Computed values

Q: What does rVV10 give for W3ReS4Se4 (space group Pmm2)?
A: The DOS within ~0.4 eV of EF is 0.248 states/eV per atom, the spin polarisation near the Fermi level is 5.03 % and the maximum local spin moment is 0.197 Bohr magnetons.

Q: What does DFT-PBEsol give for neutral Ti on the Ru site (next to 3 Ta and 5 Ti) in Ti₄TaRu₃Cu₂ (space group Cm) (periodic cell with 30 atoms)?
A: The DOS within ~0.4 eV of EF is 0.791 states/eV per atom.

Q: What does DFT (r2SCAN) give for a neutral Pd-on-Sn antisite (site 2 of 2) in TiPd12Sn3 (space group P4/mmm) (32-atom cell)?
A: The DOS within ~0.4 eV of EF is 0.537 states/eV per atom.

Task: estimate the DFT (LDA) result for BaIrPtGa2 (space group P4/nmm).
Answer: DOS within ~0.4 eV of EF 0.451 states/eV per atom

Q: What does DFT-PBEsol give for Ti4Ge2SnPb (space group P2/m)?
A: The DOS within ~0.4 eV of EF is 0.681 states/eV per atom.

Q: What does DFT (r2SCAN) give for P replacing N (next to 4 Hf, 1 Mo and 1 Ti) in Hf₂TiMoN₂ (space group Amm2) (1 in every 8 substituted)?
A: The DOS within ~0.4 eV of EF is 0.544 states/eV per atom.

Q: What does HSEsol give for Zr₂V₃Ru (space group P6₃/mmc)?
A: The DOS within ~0.4 eV of EF is 0.691 states/eV per atom.

Task: estimate the optB88-vdW result for Ag replacing Mn in Heusler MnCo₂Sn (25% Ag doping).
Answer: DOS within ~0.4 eV of EF 0.667 states/eV per atom, spin polarisation near the Fermi level 7.19 %, net spin magnetisation per cell 15.72 Bohr magnetons and maximum local spin moment 3.081 Bohr magnetons

Q: What does hybrid DFT (HSE06) give for WTlOBr₄ (space group P1̄)?
A: The DOS within ~0.4 eV of EF is 0.397 states/eV per atom.

Task: estimate the DFT (r2SCAN) result for a neutral Ca vacancy in Ca₂Ni₄InSb₃ (space group P4̄m2) (periodic cell with 30 atoms).
Answer: DOS within ~0.4 eV of EF 0.558 states/eV per atom

Q: What does OFR2 give for a neutral Ti vacancy (site 1 of 3) in Ti₅ZnAl₄ (space group P4/mmm) (periodic cell with 40 atoms)?
A: The DOS within ~0.4 eV of EF is 0.861 states/eV per atom.

Task: estimate the r2SCAN+SOC result for Au replacing Pd (4-fold site) in Y₂Pd₃RhGe₄ (space group C222) (1 in every 9 substituted).
Answer: DOS within ~0.4 eV of EF 0.485 states/eV per atom

Task: estimate the DFT (r2SCAN) result for a neutral Ni vacancy (next to 6 Ge, 3 Ni and 4 Pt) in Pt₃Ni₄Ge₄ (space group P3m1) (periodic cell with 33 atoms).
Answer: DOS within ~0.4 eV of EF 0.442 states/eV per atom

Task: estimate the DFT-PBEsol result for neutral H in an interstitial position in CaMgIn (space group I4/mmm) (periodic cell with 30 atoms).
Answer: DOS within ~0.4 eV of EF 0.644 states/eV per atom

Task: estimate the HISS result for Ta₃V₂C₅ (space group C2/m).
Answer: DOS within ~0.4 eV of EF 0.189 states/eV per atom

Task: estimate the rev-vdW-DF2 result for Sb replacing Sn (7-fold site) in Pd₂NiSn₄ (space group R3̄m) (1 in every 16 substituted).
Answer: DOS within ~0.4 eV of EF 0.400 states/eV per atom

Q: What does HISS give for CoNiW₂P₄ (space group P3̄m1)?
A: The DOS within ~0.4 eV of EF is 0.214 states/eV per atom.

Task: estimate the rev-vdW-DF2 result for Nb replacing Ta in Ta₄Mo₅ (space group I4/mmm) (1 in every 12 substituted).
Answer: DOS within ~0.4 eV of EF 0.683 states/eV per atom

Task: estimate the DFT-PBEsol result for Ba₄Mg₃Cd (space group Im3̄m).
Answer: DOS within ~0.4 eV of EF 0.933 states/eV per atom, G_VRH 11.10 GPa, VRH-averaged elastic modulus E 27.88 GPa, highest Gamma-point phonon wavenumber of the calculated cell 160.8 cm-1, alloy formation enthalpy from the Pmma parent compounds BaMg and BaCd 4.702 meV per atom and Poisson's ratio (Voigt–Reuss–Hill average) 0.256

Q: What does DFT (r2SCAN) give for Li replacing Mn in Cu3Au-type MnPt₃ (1 in every 8 substituted)?
A: The DOS within ~0.4 eV of EF is 0.712 states/eV per atom, the spin polarisation near the Fermi level is 14.20 %, the net spin magnetisation per cell is 31.89 Bohr magnetons and the maximum local spin moment is 4.147 Bohr magnetons.

Q: What does DFT-PBEsol give for Mn₂Co₄AlSn (space group C2/m)?
A: The DOS within ~0.4 eV of EF is 0.550 states/eV per atom, the spin polarisation near the Fermi level is 58.30 % and the maximum local spin moment is 2.833 Bohr magnetons.

Task: estimate the hybrid DFT (HSE06) result for a neutral Ti vacancy in Sc₄TiN₅ (space group I4/mmm) (periodic cell with 50 atoms).
Answer: DOS within ~0.4 eV of EF 0.073 states/eV per atom

Task: estimate the DFT-PBEsol result for Zn replacing Al in Sc₃AlO (space group Pm3̄m) (1 in every 8 substituted).
Answer: DOS within ~0.4 eV of EF 0.612 states/eV per atom

Task: estimate the hybrid DFT (HSE06) result for Sr₂GaTe₄ (space group P2₁/m).
Answer: DOS within ~0.4 eV of EF 0.049 states/eV per atom

Task: estimate the r2SCAN+SOC result for As replacing N in Sr₂RhAuN (space group P4/mmm) (1 in every 6 substituted).
Answer: DOS within ~0.4 eV of EF 0.377 states/eV per atom

Q: What does DFT (r2SCAN) give for a neutral Ag vacancy (12-fold site) in CaAg₄P₂ (space group Cmmm) (periodic cell with 35 atoms)?
A: The DOS within ~0.4 eV of EF is 0.242 states/eV per atom.

Q: What does WC give for Fe2B (space group I4/mcm)?
A: The DOS within ~0.4 eV of EF is 0.917 states/eV per atom, the spin polarisation near the Fermi level is -1.85 % and the maximum local spin moment is 1.586 Bohr magnetons.
In the lab, Fe2B (I4/mcm) shows an ordered moment of 1.9 μB (tetragonal CuAl2-type, for Fe).

Q: What does hybrid DFT (HSE06) give for Zr substituting for Ta (site 1 of 3) in Ta7Nb (space group I4/mmm) (3.57% Zr)?
A: The DOS within ~0.4 eV of EF is 1.119 states/eV per atom.

Q: What does DFT (r2SCAN) give for a neutral S vacancy in V₄C₂PS (space group P6̄m2) (periodic cell with 32 atoms)?
A: The DOS within ~0.4 eV of EF is 0.549 states/eV per atom.

Task: estimate the r2SCAN+SOC result for Ag4Al3 (space group I4mm).
Answer: DOS within ~0.4 eV of EF 0.319 states/eV per atom

Q: What does DFT (r2SCAN) give for Zr substituting for Ta in TaNbW4 (space group P-3m1) (1 in 6)?
A: The DOS within ~0.4 eV of EF is 0.516 states/eV per atom.

Q: What does optPBE-vdW give for Mo₁₀CuRhAl₄ (space group I4̄2m)?
A: The DOS within ~0.4 eV of EF is 0.632 states/eV per atom.